PET-OMat-S (machine-learned potential) gives Ta2WC3 (#63) a formation enthalpy of -0.33 eV per atom.
DFT-LDA gives ordered Ba0.75Ca0.25 (#194) (remark: doubtful: it includes the strain energy of another functional's geometry) a formation enthalpy of 0.08 eV per atom.
SevenNet-0 (machine-learned potential) predicts that YAgOS (#119) has a formation enthalpy of -1.53 eV per atom.
r2SCAN+D3(BJ) gives CaCdF4 (P4/nmm) (remark: doubtful: it includes the strain energy of another functional's geometry) a formation enthalpy of -3.10 eV per atom.
Measurements on Mg2Ni (P6222) find a formation enthalpy of -39.57 kJ/mol, or -0.1367 eV/atom (calorimetry). vdW-DF-C09 gives hexagonal Mg2Ni (remark: doubtful: it includes the strain energy of another functional's geometry) a formation enthalpy of -0.13 eV per atom.
DFT (PBE) predicts that Ni4AuCuSn2 (#166) (remark: doubtful: it includes the strain energy of another functional's geometry) has a formation enthalpy of -0.02 eV per atom.
revPBE gives ordered CsTa0.5Nb0.5S3 (#225) (remark: doubtful: it includes the strain energy of another functional's geometry) a formation enthalpy of -0.87 eV per atom.
DFT-LDA predicts that HgZnS2 (P3m1) has a formation enthalpy of -0.53 eV per atom.
DFT (PBEsol) gives PbSi3CGe3 (#25) a formation enthalpy of 0.29 eV per atom.
DFT (PBEsol) predicts that GeH (#131) has a formation enthalpy of 0.46 eV per atom.
SevenNet-0 (machine-learned potential) gives Ta2Si4C5Ge (#156) (remark: doubtful: it includes the strain energy of another functional's geometry) a formation enthalpy of -0.08 eV per atom.
PBE+U gives Rb2InNiF6 (Fm-3m) a formation enthalpy of -2.63 eV per atom.
revPBE predicts that AlSbO3 (Pm-3m) has a formation enthalpy of -1.64 eV per atom.
DFT-LDA predicts that SnWS2Se2 (#10) has a formation enthalpy of -0.50 eV per atom.
MACE-MPA-0 (machine-learned potential) gives SrVS3 (P63/mmc) a formation enthalpy of -1.28 eV per atom.
SevenNet-0 (machine-learned potential) gives ordered InP0.25As0.25Sb0.5 (#160) a formation enthalpy of -0.14 eV per atom.
PET-MAD-S 1.6+D3(BJ) (machine-learned potential) gives Cd3Hg2S3Se2 (R3m) a formation enthalpy of -0.58 eV per atom.
SevenNet-0 (machine-learned potential) gives InAlSe3 (#148) a formation enthalpy of -0.61 eV per atom.
DFT (PBE) predicts that HfZrO4 (Pmmn) (remark: doubtful: it includes the strain energy of another functional's geometry) has a formation enthalpy of -3.47 eV per atom.
DFT (PBEsol) gives BaYAs (#139) (remark: doubtful: it includes the strain energy of another functional's geometry) a formation enthalpy of -0.75 eV per atom.
DFT (PBE) predicts that LiInHf2O6 (Pmm2) (remark: doubtful: it includes the strain energy of another functional's geometry) has a formation enthalpy of -2.58 eV per atom.
SevenNet-0 (machine-learned potential) gives WVS3Se (#156) (remark: doubtful: it includes the strain energy of another functional's geometry) a formation enthalpy of -0.80 eV per atom.
PET-MAD-S 1.6+D3(BJ) (machine-learned potential) gives In4Al2N4AsP (#8) a formation enthalpy of -0.38 eV per atom.
MS2 predicts that W2Mo2Ge3Si5 (Pm) (remark: doubtful: it includes the strain energy of another functional's geometry) has a formation enthalpy of -0.22 eV per atom.